We ran HSE06 on Na₂Zn₂Mo₂O₉ (sodium zinc molybdenum oxide) [P-3c1, #165] and found that its computed smallest direct gap is 3.79 eV, its computed E_gap with SO coupling is 3.78 eV, its volumetric mass density is 4.75 g/cm³ and its energy above the convex hull of competing phases is 42 meV/atom.
We ran r2SCAN on the (110) surface of B2 ScCu [Pm-3m] and found that its r²SCAN ΔE_ads(H) is -0.839 eV.
When Ag₈Pt(BC₄N₄)₇(CN)₄ [P1, #1] is calculated with r2SCAN, the E_f is 0.34 eV/atom.
We ran r²SCAN+rVV10 on a (101)-oriented surface of Sc₂TaN₃ (scandium tantalum nitride) [Pnma, #62] and found that its surface energy σ is 2.08 J/m^2.
We ran r2SCAN on the (211) surface of Ni3Si4 [Pnma] (no spin) and found that its electron work function is 4.84 eV.
We ran r2SCAN on NaP [P212121] and found that its volume is 21.3 Å^3/atom. Experiment gives it a volume of 21.60 Å³/atom (diffraction).
When CaLa2CoO6 [P21/c] is calculated with r2SCAN, the volume is 12.8 Å^3/atom.
We ran the study of a defect in DD-RSH-CAM (with r²SCAN+rVV10's lattice and size correction) on an As dopant on a Te site (As(Te)) in zincblende MgTe and found that its donor ionisation energy EC − ED calculated with DD-RSH-CAM is 3.22 eV, its DD-RSH-CAM acceptor transition level of the defect relative to the valence band maximum is 1.19 eV and its depth of the deepest CTL from the closest band edge (DD-RSH-CAM functional) is 1.19 eV.
When Hf₂SiAs₃ [P-4m2, #115] is calculated with r2SCAN, the shear modulus of elasticity is 62 GPa and the Young modulus is 160 GPa.
We ran r2SCAN on Cd₃Zn₁₂RuSe₁₆ (cadmium zinc ruthenium selenide) [I-42m, #121] (remark: the magnetic order is undecided) and found that its magnetic moment per atom is 0.06 Bohr magnetons per atom.
When Sc₂CoGe₂ (scandium cobalt germanide) [C2/m, #12] is calculated with r2SCAN, the magnetic moment per atom is 0.00 Bohr magnetons per atom.
We ran r2SCAN on a (101)-oriented surface of TlBi₂O₆ (thallium bismuth oxide) [P4₂/mnm, #136] and found that its surface energy σ is 0.74 J/m^2.
We ran r²SCAN+rVV10 on BiIn₂Te₃ (bismuth indium telluride) [Immm, #71] (remark: 37% if the elements aren't told apart) and found that its Wulff area fraction of the main facet family is 27 %.
When SrLa₂Fe₆Si₆ (strontium lanthanum iron silicide) [I4/mmm, #139] is calculated with r2SCAN, the mean formation energy of a set of vacancies is 2.01 eV.
We ran r2SCAN on a (101)-oriented surface of Sr₃Ga₄O₉ (strontium gallium oxide) [P-1, #2] and found that its surface energy σ is 1.00 J/m^2.
When Ba₁₉Ga₉N₉ (barium gallium nitride) [C2/m, #12] is calculated with HSE06, the computed electronic band gap is 0.00 eV.